At the DFT (LDA) level, Ga2Al2N3Sb (Pm) (-2.25% biaxial strain in the (001) plane) shows a mean atomic volume of 13.9 Å³/atom. At the DFT-PBE level, BrPTe2Zn4 (Pmm2) shows a formation energy per atom of -0.44 eV per atom. According to optB88-vdW, rock-salt YS (Fm-3m) has a formation energy per atom of -2.36 eV per atom. At the DFT-PBEsol level, AsBrCd2 (P3m1) shows a lowest Γ-point phonon frequency excluding acoustic modes (imaginary reported as negative) of 30.87 1/cm. According to HSE06@PBE, a sheet of Sn2PtS4Se2 (-1.6% biaxial strain in its plane) has a computed band gap of 2.05 eV. At the DFT-PBEsol level, molybdenum tantalum selenide (MoTaSe4) (P-6m2) shows a computed band gap of 0.00 eV. At the DFT-PBE level, IrNiGeSi (Pmc21) shows a mean atomic volume of 14.3 Å³/atom. At the PBE0 level, potassium sodium chloride (KNaCl2) (P-3m1) (+1.5% biaxial strain in the (0001) plane) shows a computed min. direct gap of 6.958 eV. According to GW (G0W0@PBE), lithium niobite (LiNbO2) (+0.5% biaxial strain in the (11-20) plane) has a computed min. direct gap of 2.391 eV. At the PET-OMat-S (machine-learned potential) level, Al3B5Sb8 (P3m1) (remark: doubtful: it includes the strain energy of another functional's geometry) shows a formation energy per atom of 0.45 eV per atom. At the PBE+D3(BJ) level, tungsten sulfide (WS2) (P6_3/mmc) (+2.4% biaxial strain in the (0001) plane) (remark: without LO-TO splitting) shows a top zone-centre optical mode of 428 1/cm. In experiments on unstrained WS2 (P63/mmc), the highest zone-centre phonon is 438.3 cm⁻¹ (powder, 300 K, infrared reflectance). According to PBEsol+D3(BJ), GaAlAs2 (P3m1) has an energy difference ΔE with respect to the Pmc21 phase of -2.09 meV atom⁻¹. At the DFT-PBE level, Fe2Co2Pd3Ni (P2/m) (-1.6% biaxial strain in the (001) plane) shows a unit cell dimension a of 4.513 Å, a b of 2.602 Å, a lattice constant c of 8.791 Å, a density of 9.906 g/cc, a nearest-neighbor distance averaged over all atoms of 2.566 Å and a shortest center-to-vertex distance in the Co coordination polyhedron of 2.539 Å. At the MACE-MPA-0 (machine-learned potential) level, Ag5CuSn2 intermetallic (Pm) shows a bulk modulus K of 69 GPa. According to DFT-PBE, AsNbO4 (P-4m2) has a DOS near E_F (about ±0.2 eV) of 0.050 states/eV per atom. At the PET-OMat-S (machine-learned potential) level, indium gallium arsenide (In3GaAs4) (Cm) shows a lowest Γ-point phonon frequency excluding acoustic modes (imaginary reported as negative) of 40.87 1/cm. At the MEAM (force field) level, wurtzite CSi (remark: without LO-TO splitting) shows a top zone-centre optical mode of 1250 1/cm. In the lab, CSi (3-layer polytype, F-43m) shows a highest zone-centre phonon of 795 cm⁻¹ (Raman). According to DFT-PBE, CN2TeZn6 (Pmn2_1) has a longest Zn–X distance (X = first-shell neighbor) of 2.058 Å. According to DFT-PBEsol, Fe3Co3Pd2Ni4 intermetallic (Cm) (+2.4% uniaxial strain along [100]) has a magnetic moment per atom of 1.35 μ_B/atom. At the PBE+D3(BJ) level, BrINi (R3m) (+1.5% biaxial strain in the (0001) plane) shows a mean atomic volume of 25.7 Å³/atom. At the HSE06@PBE level, Be2C (Fm-3m) (+1.5% uniaxial strain along [110]) shows a computed min. direct gap of 4.876 eV. According to PET-OMAD-S (machine-learned potential), Mo5As4 (I4/m) has a formation energy per atom of -0.29 eV per atom. At the DFT-PBE level, AlGaPSb (R3m) shows a G_VRH of 36.90 GPa, a Hill-averaged Young's modulus of 92.01 GPa, a stiffness matrix element C11 of 116.4 GPa, a stiffness matrix element C12 of 35.50 GPa and a stiffness matrix element C13 of 28.65 GPa. At the PBE+D3(BJ) level, aluminum chloride (AlCl3) (C2/m) (+2.4% biaxial strain in the (001) plane) shows a computed min. direct gap of 5.149 eV. At the DFT (LDA) level, vanadium hafnium molybdenum oxide (V2HfMoO8) (Cmmm) shows a computed band gap of 0.00 eV. At the rev-vdW-DF2 level, platinum telluride (PtTe2) (P-3m1) shows a DOS near E_F (about ±0.2 eV) of 0.436 states/eV per atom, an avg. Fermi velocity v_F of 5.753 10⁵ m/s, a G_VRH of 34.69 GPa, a Hill-averaged Young's modulus of 87.56 GPa, a stiffness matrix element C11 of 150.9 GPa and a stiffness matrix element C12 of 50.66 GPa. At the SevenNet-l3i5 (machine-learned potential) level, aluminum oxide (Al2O3) (R3m) (-0.75% biaxial strain in the (0001) plane) shows a lowest Γ-point phonon frequency excluding acoustic modes (imaginary reported as negative) of 217.5 1/cm. At the PET-OMat-S (machine-learned potential) level, potassium scandium vanadium phosphide (KSc3VP4) (P-43m) (+2.4% biaxial strain in the (001) plane) shows a mean atomic volume of 28.1 Å³/atom. According to DFT-PBE, OTe3Zn4 (P-43m) has a density of 5.636 g/cc, a nearest-neighbor distance averaged over all atoms of 2.321 Å, a unit cell dimension a of 5.794 Å and an average Te-site bond length (4 nearest neighbors) of 2.667 Å. According to DFT-r2SCAN, HfSnS4 (P3m1) (-2% biaxial strain in the (0001) plane) has a computed band gap of 1.26 eV. At the MACE-MPA-0+D3(BJ) (machine-learned potential) level, GeMgN2 (R3m) shows a stiffness matrix element C44 of 47.65 GPa, a ν (Hill average) of 0.286, a polycrystalline longitudinal sound velocity of 7.145 km/s, a S-wave velocity of the polycrystalline material of 3.909 km/s and a Debye temperature Θ_D from the average sound velocity of 564.0 K. At the MACE-MPA-0 (machine-learned potential) level, sodium lanthanum titanium oxide (NaLaTi2O6) (Pmm2) shows a bulk modulus K of 144 GPa.